MACE-MPA-0 (machine-learned potential) run on SnZrGe2 (P-4m2, #115) (remark: without LO-TO splitting) finished: highest-frequency Γ mode without LO–TO splitting = 170 1/cm
PET-OMat-S (machine-learned potential) run on SnCSi14 (P-42m, #111) finished: E_f = 0.11 eV/atom
DFT-PBEsol run on zinc-blende InBi finished: average volume per atom = 38.0 Å³ per atom; vs lab value: InBi (P4/nmm): volume 29.88 Å³/atom (diffraction)
PBE+D3(BJ) run on TaMoS2Se2 (P3m1, #156), (0001) plane strained biaxially by -1.5% finished: strain perpendicular to the (0001) plane = 0.392 %
HSE06@PBE run on Zn2AsBr (P2), +0.8% biaxial strain in the (001) plane finished: calculated VBM–CBM gap = 1.20 eV
rev-vdW-DF2 run on alpha-Hg2MoO4 finished: average volume per atom = 16.5 Å³ per atom
DFT-r2SCAN run on YAuTi2O6 (Pmn21, #31) finished: harmonic mean of the directional hole effective masses = 3.360 m_e
DFT-PBE run on CdSiBi2 (P-4m2, #115) finished: E_f = 0.29 eV/atom